Q: What does DFT-r2SCAN give for Sr$_{2}$AgGa (space group Fm$\bar{3}$m)?
A: The λ$_{e}$-ph is 0.454 and the electron mean free path at 300 K is 4.747 nm.

Task: estimate the DFT-PBEsol result for Sr2OBrI (space group C2/m) (remark: without LO-TO splitting).
Answer: maximum zone-center phonon frequency (no LO-TO splitting) 458 1/cm

Q: What does DFT-r2SCAN give for PbCdSSe (space group C2/m) (remark: without LO-TO splitting)?
A: The maximum zone-center phonon frequency (no LO-TO splitting) is 210 1/cm.

Task: estimate the DFT-r2SCAN result for Ta$_{5}$W$_{3}$ (space group P4/mmm).
Answer: ρ(300 K) 10.9 μΩ·cm

Q: What does PET-OMat-S (machine-learned potential) give for VCuSe$_{2}$ (space group P6$_{3}$mc)?
A: The G$_{VRH}$ is 43.57 GPa, the Young's modulus E in the Hill approximation is 113.9 GPa, the C11 is 141.0 GPa, the C12 is 58.92 GPa, the C13 is 74.11 GPa and the C33 is 208.7 GPa.

Task: estimate the DFT (LDA) result for LiAuS (space group Cmcm).
Answer: lowest zone-center optical phonon frequency (negative if imaginary) 41.57 1/cm, direction-averaged optical dielectric constant 7.448 and n$_{∞}$ (orientational average) 2.729

Task: estimate the DFT-r2SCAN result for InAl$_{2}$N$_{3}$ (space group P3m1) (-2% uniaxial strain along [0001]).
Answer: atomic volume 11.9 A^3/atom

Q: What does r²SCAN+SOC give for kotulskite (palladium monotelluride) (space group P6$_{3}$/mmc) (-2.25% uniaxial strain along [0001])?
A: The atomic volume is 21.6 A^3/atom.
When unstrained PdTe (P63/mmc) is measured, the volume is 21.17 Å³/atom (diffraction).

Q: What does SevenNet-0 (machine-learned potential) give for InSn (space group P4/mmm) (+2% uniaxial strain along [100])?
A: The lowest zone-center optical phonon frequency (negative if imaginary) is 20.18 1/cm.

Q: What does AM05 give for InGaBP$_{3}$ (space group P3m1) (-1% uniaxial strain along [0001])?
A: The calculated band gap is 0.17 eV.

Task: estimate the DFT (LDA) result for MgPb3SeSTe2 (space group Pm).
Answer: calculated band gap 0.43 eV

Task: estimate the DFT-PBEsol result for hexagonal diamond elemental silicon (space group P6$_{3}$/mmc).
Answer: atomic volume 20.0 A^3/atom
Experimentally, Si (Fd-3m) has a volume of 20.02 Å³/atom (diffraction).